Computed values

Crystal, Symmetry, Case, Method, Remark, Result, experiment
Al5ZnSc6, Cmmm, "(010) surface plane, film thickness 21.2 Å", LDA, doubtful: it includes the strain energy of another functional's geometry, surface energy 1.58 J/m2, -
NiCo5Se8, I-4m2, "neutral selenium vacancy (V_Se) (next to 4 Co), 28-atom supercell, elemental reference states", r2SCAN+rVV10, doubtful: it includes the strain energy of another functional's geometry, formation energy 2.28 eV, -
1T-HfTe2, P-3m1, -, SCAN, doubtful, density of states within about 0.4 eV of the Fermi level 0.200 states/eV per atom, -
Sn2Be2PAs3, C2, -, r2SCAN+rVV10+SOC, doubtful: it includes the strain energy of another functional's geometry, formation energy -0.26 eV/atom, -
inverse Heusler Mn2CoGe, F-43m, -, GGA-PBEsol, doubtful, density of states within about 0.4 eV of the Fermi level 0.778 states/eV per atom; spin polarisation near the Fermi level 65.20 %; largest spin moment on one atom 2.640 μB, -
SrHOBr, C2/m, "(010) surface plane, film thickness 6.4 Å", GGA-PBEsol, -, surface energy 0.43 J/m2, -
ZrSi2, C2/c, "gallium-on-silicon substitution (Ga_Si) (next to 2 Si and 6 Zr), substitution level 1/20", GGA-PBEsol, -, density of states within about 0.4 eV of the Fermi level 0.228 states/eV per atom, -
Ni2HfAs2, P-3m1, "neutral hafnium vacancy (V_Hf), calculated in a cell of 30 atoms", HSE, -, density of states within about 0.4 eV of the Fermi level 0.394 states/eV per atom, -
Ba3MoWO9, R3c, -, HSE, -, volume 14.9 Å³/atom, -
MgScCu4, F-43m, "neutral Sc-on-Mg antisite, 48-atom cell, from the pure elements", GGA-PBEsol, -, formation energy 0.23 eV, -
Au3Ag6In2, C2/m, "(100) surface, 8.7 Å film", r²SCAN, -, surface energy 0.98 J/m2, -
Rb2ZnAsH, P21/m, "(010) surface, 8.4 Å film", HSE, -, electron affinity 1.12 eV, -
TaLaN2O, Pmc2_1, "(010) surface plane, film thickness 11.3 Å", HSE, -, theoretical smallest direct gap 2.763 eV, "bulk TaLaN2O (alloy, Imma): band gap = 2.0 eV (optical measurement)"
Pb4CaTe2Se3, Cm, -, GGA-PBEsol, -, formation energy -0.73 eV/atom, -
Rb3K2CuAsP, R3m, -, HISS, -, mean electron effective mass 0.23 m_e, -
Al4P3As, Amm2, "neutral As vacancy, 32-atom cell", r²SCAN, -, net spin moment of the cell 0.999 μB; largest spin moment on one atom 0.066 μB, -
Mg8LaSb6, R-3, "Pb substituting for Sb, 1 in 12", r²SCAN, -, lattice constant a 8.057 Å; lattice constant c 22.19 Å; mean distance from the doped site to its 7 nearest neighbours 2.971 Å; change in volume per atom 0.344 %, -
CrWNbN3, Cm, "neutral antisite chromium on the niobium sublattice (Cr_Nb), 24-atom supercell, elemental reference states", MACE-MPA-0 (machine-learned potential), -, formation energy 1.59 eV, -
Ca2Pd6Ga, C2/m, "(001) surface, 17.6 Å film", HSE, doubtful: it includes the strain energy of another functional's geometry, surface energy 0.86 J/m2, -
chalcopyrite GaAgS2, -, "germanium-on-sulfur substitution (Ge_S), substitution level 1/16", r²SCAN, doubtful: two programs disagree under PBEsol, lattice constant c 10.51 Å, -
Sr6Sb3O2, I4/mmm, "(101) surface plane, film thickness 4.9 Å", HSE, -, density of states within about 0.2 eV of the Fermi level 0.581 states/eV per atom, -
KNa2Cu3P2, R-3m, "neutral H interstitial, 32-atom cell, from the pure elements", LDA, doubtful: it includes the strain energy of another functional's geometry, formation energy 0.44 eV, -
Cd4MgSeTe4, Cm, "neutral tellurium vacancy (V_Te) (site 2 of 4), calculated in a cell of 30 atoms", r²SCAN, -, mean outward shift of the defect site's first shell of neighbours -0.398 Å; largest shift of a host atom 0.856 Å, -
AsSe2, C2/m, "2D form, 1L", LDA, -, electron affinity 4.17 eV, -
SnGe3Te4, Pm, "neutral antisite tin on the tellurium sublattice (Sn_Te) (site 4 of 4), 32-atom supercell, elemental reference states", SCAN+rVV10, doubtful: it includes the strain energy of another functional's geometry, formation energy 1.26 eV, -
CrCo3, P63/mmc, "neutral Co vacancy, 24-atom cell, Co-rich", MACE-MPA-0 (machine-learned potential), -, formation energy 2.06 eV, -
Ni2PtFe2, P4mm, -, GGA-PBEsol, -, lattice constant a 2.591 Å; lattice constant c 17.62 Å, -
zinc-blende ZnS, F-43m, "titanium-on-zinc substitution (Ti_Zn), substitution level 1/16", HSE, -, theoretical widest gap near the Fermi level 1.734 eV; theoretical gap between filled and empty levels 1.714 eV; net spin moment of the cell 2 μB; largest spin moment on one atom 1.570 μB, "undoped ZnS (sphalerite, F-43m): band gap = 3.54 eV (298 K)"
Ni2YGeP, I4mm, "neutral germanium vacancy (V_Ge), 25-atom supercell, elemental reference states", LDA, doubtful: it includes the strain energy of another functional's geometry, formation energy 2.76 eV, -
Al3Ga2AsSb4, P1, "silicon-on-antimony substitution (Si_Sb) (site 2 of 4), substitution level 1/12", r²SCAN, -, theoretical widest gap near the Fermi level 0.849 eV; theoretical gap between filled and empty levels 0.000 eV, -
Bi3Ni2CoLa9, P-3m1, -, MACE-MPA-0 (machine-learned potential), doubtful: the cell and its end members may not have kept one structure, energy of mixing from La3CoBi and La3NiBi in the Pm-3m structure -2.655 meV/atom, -
InNiNb4C2, P-6m2, "(11-20) surface plane, film thickness 6.2 Å", HSE, doubtful: it includes the strain energy of another functional's geometry, surface energy 2.41 J/m2, -